crystal  space group  system  method  remark  result  observed
HfZr2TiO8  C222  -2% biaxial strain parallel to (001)  GW (G₀W₀@PBE)  -  calculated band gap 4.7 eV  -
AlAg  Pm-3m  -  PBE  -  calculated band gap 0.0 eV  -
ZrWMo2Se2Te6  Pm  at a pressure of 8 GPa  r2SCAN+rVV10  -  density of states within about 0.4 eV of the Fermi energy 0.369 states/eV per atom  -
NbMoSi  P-62m  -  PET-OMat-S (machine-learned potential)  -  softest optical mode frequency at q = 0 (negative if unstable) 79.53 cm-1  -
2H-gold  -  +1.6% biaxial strain parallel to (11-20)  PBE+D3  -  cell volume per atom 17 Å^3/atom  unstrained Au (P63/mmc): volume 17.77 Å³/atom (diffraction)
perovskite barium stannate  -  +1.5% strain applied along the [110] axis  PBEsol  -  cell volume per atom 14 Å^3/atom  unstrained BaSnO3 (Pm-3m): volume 13.87 Å³/atom (diffraction)
InAl3P4  P3m1  +3% biaxial (11-20) strain at constant perpendicular cell length  PBEsol  -  average electron effective mass 0.38 mₑ  -
hexagonal nickel selenide  -  +2% biaxial strain parallel to (11-20)  LDA  -  unit-cell parameter a 3.654 Å; lattice parameter c 5.141 Å; mass per unit volume 7.865 g cm⁻³; average nearest-neighbor distance 2.433 Å; minimum first-shell distance around Ni 2.433 Å; d_max from Ni to its first coordination shell 2.571 Å  unstrained NiSe (hexagonal, P63/mmc): density 7.2 g/cm³ (298 K); unstrained NiSe (sederholmite, P63/mmc): a = 3.624 Å
Li4Sr  P63/mmc  -  PET-OMat-S (machine-learned potential)  -  softest optical mode frequency at q = 0 (negative if unstable) 51.68 cm-1  -
SrGeTeSe6  P312  -  SevenNet-0 (machine-learned potential)  -  E_form -0.4 eV/atom  -
Ti2NbCAs2  P3m1  -  PBEsol  -  mass per unit volume 6.639 g cm⁻³; average nearest-neighbor distance 2.371 Å; unit-cell parameter a 3.317 Å; lattice parameter c 9.199 Å; mean bond length between the As site and its 6 nearest neighbours 2.597 Å  -
PtPd5Si3  Amm2  +2.25% strain applied along the [001] axis  PBE  -  calculated band gap 0.0 eV  -
Pd3Nb2S8  Pbam  constrained to the Pd3Nb2Se8 lattice  r2SCAN+rVV10  doubtful: a control may not isolate what it is meant to, or may not be quite as described  hole eff. mass (directional harmonic avg.) 0.972 mₑ  -
EuGa3Al  I4mm  +2.4% uniaxial strain along [001]  PBE  -  highest spin magnetic moment among all atomic sites 6.564 Bohr magnetons; elastic strain energy 2.864 meV per atom; uniaxial stress (tension positive) 1.910 GPa  -
alpha-lanthanum dicarbide  -  -0.8% strain applied along the [001] axis  MACE-MPA-0 (machine-learned potential)  without LO-TO splitting  highest phonon wavenumber at q = 0 (without LO–TO splitting) 1682 cm-1  -
Cs4Au6S5  P31m  at 0.5 GPa  PBEsol  -  average electron effective mass 0.62 mₑ  -
ZrZn3  Pm-3m  -  LDA  -  cell volume per atom 16 Å^3/atom  -
MoSeTe  -  sheet, -0.75% in-plane biaxial strain  rSCAN  doubtful: the gap is so narrow that the bands may be crossed or inverted  calculated band gap 0.1 eV  -
NbTaC2  P4/mmm  -  PBE  -  softest optical mode frequency at q = 0 (negative if unstable) 176.8 cm-1  -
LiYPCl  R3m  +1.5% biaxial strain parallel to (0001)  PBE+D3(BJ)  -  calculated minimum direct energy gap 2.402 eV  -
cubic double perovskite Ba2CaOsO6  -  +2.25% biaxial strain parallel to (111)  PET-OMat-S (machine-learned potential)  -  elastic strain energy 8.276 meV per atom; mean in-plane stress (negative in compression) 3.783 GPa  -
Nowotny–Juza lithium zinc arsenide  -  -  vdW-DF-C09  without LO-TO splitting  highest phonon wavenumber at q = 0 (without LO–TO splitting) 373 cm-1  -
magnesium germanium nitride (MgGeN2)  R3m  -  PBEsol  -  calculated band gap 0.2 eV  MgGeN2 (Pna21): band gap 4.28 eV (film, optical transmittance)
SiSn  Pmma  -2.4% biaxial strain parallel to (001)  optB86b-vdW  without LO-TO splitting  highest phonon wavenumber at q = 0 (without LO–TO splitting) 424 cm-1  -
Ge11Si  Cm  -  PET-OMAD-S (machine-learned potential)  -  E_form 0.0 eV/atom  -
Ge3C  P3m1  +2.4% biaxial strain in the (10-10) plane, other dimensions held  PET-OMAD-S (machine-learned potential)  -  elastic strain energy 13.44 meV per atom; mean in-plane stress (negative in compression) 5.013 GPa  -
RhPtTi2  P4/mmm  -  SevenNet-l3i5 (machine-learned potential)  -  E_form -0.8 eV/atom  -
Ga2AlBN4  Pm  constrained to the In2AlBN4 lattice  r2SCAN  -  calculated band gap 1.9 eV  -
cubic perovskite lead zirconate  -  -  GLLB-SC  -  hole eff. mass (directional harmonic avg.) 0.607 mₑ  -
KLaSn2O6  P4/mmm  -  SevenNet-0 (machine-learned potential)  -  incompressibility 138 GPa  -
MgZn4SeTe4  Imm2  -  PBE  -  cell volume per atom 29 Å^3/atom  -
WCo  R-3m  -  PBE  -  magnetic moment per atom 0.2 Bohr magnetons per atom  -